The (110) surface of Fe3Co4 (space group I4/mmm) was studied in RPBE, where its adsorption energy of intact H2O (RPBE) equals -0.21 eV.

Within r²SCAN, Ti6Sc30N36H (space group P1) (treated as non-magnetic) is found to have a ρ of 4.48 g/cm³, a crystal binding energy relative to isolated atoms of 6.53 eV/atom and a DOS at E_F of 0.126 per eV per atom.

Pd5SnSe2 (space group I4/mmm) was studied in r²SCAN, where its ΔH_f equals -0.42 eV/atom.

Within r2SCAN+rVV10, a BeTi3P2(101) slab (space group Pnma) is found to have a vacuum work function of 3.65 eV.

Au3Cr (space group Pm-3m) was studied in r²SCAN, where its mean atomic volume equals 17.1 Å^3/atom.

Within r²SCAN, a V5GeSi2(111) slab (space group I4/mcm) is found to have a vacuum work function of 4.21 eV.

Within the study of a defect (r2SCAN+rVV10, against HSE06's band edges), N on Te's site in SnGe7Te8 (space group R3m) is found to have a ΔH_f of the defect at E_F = E_VBM + E_g/2 in its most favorable growth limit of 2.43 eV.

Lu2ZrO5 (space group C2/c) was studied in r²SCAN, where its bulk modulus B equals 166 GPa.

An interstitial Cl atom (Cl_{i}) in CdCu2GeTe2S2 (space group C2) was studied in the study of a defect in HSE06 (with r2SCAN's lattice and size correction), where its donor level below the CBM (HSE06) equals 0.70 eV, its defect acceptor ionization energy E_A − E_V calculated with HSE06 equals 0.50 eV and its HSE06 depth of the defect's deepest level from the nearer band edge equals 0.50 eV.

Within r2SCAN+rVV10, MgLi5 (space group Amm2) is found to have a mean atomic volume of 20.8 Å^3/atom.

A dilute Ag solute in Nb3AlC2 (space group P63/mmc) was studied in r²SCAN, where its Ag solution enthalpy equals 0.98 eV, its solution enthalpy ΔH_sol of Ag at the solid solubility limit equals 0.98 eV and its Ag impurity relaxation volume Ω_rel equals 4.1 Å3.

Within HSE, CaSb2Te4 (space group R-3m) is found to have a calculated band gap of 0.88 eV.

Within r²SCAN, the (100) surface of BeCdGe2As4 (space group I-4) is found to have an E_vac − E_VBM of 5.02 eV.

Within DD-r2SCANH with spin-orbit coupling, LuCaNaF6 (space group Imm2) is found to have a calculated band gap of 12.42 eV.

an Os3W(0001) slab (space group P6_3/mmc) was studied in r²SCAN, where its vacuum work function equals 4.99 eV.

Lu6N5 (space group C2/m) was studied in r²SCAN, where its ρ equals 11.57 g/cm³, its formation energy ΔE_cp relative to the most competing phases equals 16 meV atom⁻¹, its crystal binding energy relative to isolated atoms equals 6.40 eV/atom and its DOS at E_F equals 0.17 per eV per atom.

Within RPBE, the (10-10) surface of Zr3SnN2 (space group P63/mmc) (remark: on (10−10), next to Zr) is found to have a DFT-RPBE energy of side-by-side N2 dissociation products of -0.01 eV.

Within QSGW with the vertex, wurtzite CdSe (space group P63mc) is found to have a fundamental gap from vertex-corrected quasiparticle self-consistent GW of 2.12 eV and a vertex-corrected QSGW direct band gap of 2.12 eV. Experiment gives CdSe (P63mc) a band gap of 1.74 eV (hexagonal) and a band gap of 1.74 eV (300 K).

an α-Ta2C(01-11) slab was studied in r²SCAN, where its ΔE_H* (r2SCAN) equals -1.47 eV.

Within r2SCAN+rVV10, a C4S2F12(10-1) slab (space group P2_1/c) is found to have a surface energy per unit area of 0.12 J m-2.

Ga11ZnCo4 (space group P2/m) was studied in RPBE, where its CO adsorption energy using the revised PBE functional of Hammer, Hansen and Nørskov equals -1.82 eV.

Within r2SCAN+rVV10, the (13-3) surface of Ag2InTe3 (space group Cc) is found to have a surface energy per unit area of 0.42 J m-2.

Within r2SCAN+rVV10, Cd2ZnTe2Se (space group Cmc21) is found to have a calculated band gap of 1.32 eV.

Interstitial Cl in Hf2TiN3 (space group I4/mmm) was studied in r²SCAN (remark: with the framework broken), where its binding energy E_b of one inserted Cl atom equals -5.94 eV.

Within RPBE against the same mixture relaxed again, Ni3Si4 (space group R-3m) (compare: mixture) is found to have a RPBE reaction energy for formation from the competing phases of 48 meV atom⁻¹.

Within r2SCAN+rVV10, Ag16CdGa8Al7Te32 (space group I-4) is found to have a magnetic moment of 0.00 Bohr magnetons per atom.

Sb2AsS2 (space group C2/m) was studied in HSE, where its calculated direct band gap equals 0.88 eV.

Within RPBE, a RhNiY3(100) slab (space group P2_1/m) is found to have an adsorption energy of intact H2O (RPBE) of -0.66 eV.

BiAsSe3 (space group Pnma) was studied in DD-RSH-CAM with spin-orbit coupling, where its calculated lowest direct band-to-band transition energy minus band gap in DD-RSH-CAM equals 0.15 eV.

Within r2SCAN+U, FeV2O6 (space group C2/c) is found to have a maximum local magnetic moment of 3.44 μ_B, a magnetization of 0.00 T and a min(E_non-FM) − E_FM of -1 meV per magnetic atom.

Within DD-r2SCANH with spin-orbit coupling, α-SnSe (space group Pnma) is found to have a calculated band gap of 1.11 eV. Experimentally, it has a band gap of 0.98 eV (orthorhombic layered, 80 K, optical absorption).

Al5Cu2Y (space group Immm) was studied in r2SCAN, from the Fermi surface, where its mean plasma energy ħω_p equals 4.78 eV.